formula, space group, system, measured, method, remark, result
α-GaPO4, -, +1.2% biaxial strain in the (0001) plane, -, LDA, -, average electron effective mass 0.55 mₑ
Mg2ZnO3, Immm, +1.5% biaxial strain in the (001) plane, -, GGA-PBEsol, without LO-TO splitting, ω_max(Γ) 480 cm⁻¹
cubic perovskite SnSrO3, -, -, -, GLLB-SC, -, average electron effective mass 0.24 mₑ
NiBr2, #164, started as octahedral (1T), "NiBr2 (R-3m): band gap = 3.5 eV (single crystal, 100 K, photoconductivity)", HSE03, -, calculated Eg 2.95 eV